Relaxed structures from a DFT study of vanadium (V, which isn't a vacancy) on La's site in La2O3 (P-3m1)

They can include metastable forms and reference structures, such as a clean host or a free molecule. Learned potentials proposed many of the starting structures, and made any amorphous part.

A periodic cell (La23O36V, charge -1, atomic moments summing to 2.6 μB), relaxed in r2SCAN with forces of up to 0.16 eV/Å left:
60
Lattice="7.8705 0 -6.1266 -3.9353 6.8161 -6.1266 3.9353 6.8161 6.1266" pbc="T T T"
O 1.922 5.738 -8.316
O 5.938 5.713 -8.332
O 3.942 9.08 -8.043
La 3.936 4.534 -7.638
La 5.929 7.91 -7.592
La 1.94 7.958 -7.595
O 5.671 3.538 -6.265
O 3.932 6.723 -6.101
O 7.844 6.718 -6.098
O -0.08 6.859 -6.102
O 5.982 10.268 -6.133
La 3.928 9.096 -4.665
La 4.047 2.262 -4.607
La 5.898 5.621 -4.616
La -1.983 5.713 -4.627
La 1.957 5.672 -4.608
La -0.106 9.108 -4.605
La 7.879 9.085 -4.617
La 5.978 12.583 -4.615
V 7.998 2.336 -3.96
O 7.806 4.351 -3.982
O -0.015 4.526 -3.965
O 5.883 7.946 -4.02
O -2.158 7.988 -3.991
O 1.949 7.974 -4.023
O 3.963 11.367 -4.03
O 6.157 1.292 -3.95
O 3.913 4.53 -3.924
O 7.891 11.35 -3.941
O 3.96 2.225 -2.201
O 0.001 2.259 -2.158
O 1.927 5.704 -2.194
O 5.965 5.705 -2.162
O 9.771 5.68 -2.225
O -0.018 9.012 -2.181
O 7.866 9.042 -2.222
O 3.925 9.095 -2.24
O 2.003 12.509 -2.214
La 3.934 11.36 -1.555
La 1.958 1.148 -1.488
La -0.017 4.51 -1.478
La 3.929 4.544 -1.496
La 7.887 4.571 -1.457
La 1.982 7.946 -1.539
La 5.892 7.975 -1.544
La 9.857 7.95 -1.488
La -0.013 11.362 -1.518
O 2.168 3.503 -0.137
O 3.968 6.858 -0.063
O 5.868 10.235 -0.074
O -0.028 13.364 -0.144
O 5.84 3.462 0.007
O 7.997 6.872 0.045
O 1.978 10.198 -0.043
La 1.899 5.59 1.516
La 5.901 5.695 1.512
La 3.938 9.076 1.504
O 1.979 7.915 2.137
O 5.93 7.981 2.147
O 3.937 4.569 2.168
